[GGA-PBEsol] CoPt2Al4 (space group R-3m), +2.4% biaxial strain in the (0001) plane: volume = 15 Å³ per atom
[HSE] ordered Ba0.5Sr0.5AgSb (space group P-3m1): volume = 30 Å³ per atom
[mBEEF] NbTi2 (space group Fd-3m): volume = 17 Å³ per atom
[vdW-DF-cx] cubic Laves phase ZrCo2: volume = 13 Å³ per atom [observed: volume = 13.89 Å³/atom (diffraction)]
[GGA-PBEsol] Rh3CuAl4 (space group P4/mmm): volume = 13 Å³ per atom
[EAM (force field)] Pt2Au3 (space group R-3m), -2% biaxial strain in the (0001) plane: volume = 17 Å³ per atom
[N12] ordered Zn0.25Cd0.75Se0.25Te0.75 (space group R3m): volume = 32 Å³ per atom
[PET-OMat-S (machine-learned potential)] Zr4N (space group Cmmm): volume = 19 Å³ per atom
[HISS] Hf2GaC (space group R-3m), -0.75% uniaxial strain along [11-20]: volume = 16 Å³ per atom
[GGA-PBEsol] ordered K0.5Rb0.5NaS (space group P4mm): volume = 26 Å³ per atom
[r²SCAN] Ni2CuIn (space group P4/mmm): volume = 13 Å³ per atom
[PET-OMAD-S (machine-learned potential)] ordered W0.5Mo0.5Rh (space group Cmmm): volume = 14 Å³ per atom
[r²SCAN] Ti2Mo (space group Fmmm): volume = 16 Å³ per atom
[GFN1-xTB (tight binding)] omega-Ti, +1.5% uniaxial strain along [0001]: volume = 18 Å³ per atom [observed: unstrained Ti (P63/mmc): volume = 17.66 Å³/atom (diffraction)]
[r²SCAN] SrMgSe2 (space group R-3m): volume = 25 Å³ per atom
[r²SCAN] Ba2Bi2O2S3 (space group C2/m): volume = 25 Å³ per atom
[mBEEF] MgLa2SiO6 (space group I4/m), +2.4% biaxial strain in the (001) plane: volume = 11 Å³ per atom
[r²SCAN] Nb2TiCN2 (space group I4/mmm): volume = 11 Å³ per atom
[GGA-PBEsol] Zr2VN3 (space group C2/m): volume = 11 Å³ per atom
[optB88-vdW] BaPdZn2 (space group R-3m), +2.4% biaxial strain in the (0001) plane: volume = 25 Å³ per atom
[r²SCAN+rVV10] ordered MgMnSi0.5Ge0.5 (space group Imma) (remark: not the ground state): volume = 17 Å³ per atom
[mBEEF] GaAl2P2As (space group Imm2): volume = 21 Å³ per atom
[HSE] FeGa2Si (space group P63/mmc), -3.6% biaxial strain in the (0001) plane: volume = 13 Å³ per atom
[r²SCAN] Zr2PdAu3 (space group P4mm): volume = 18 Å³ per atom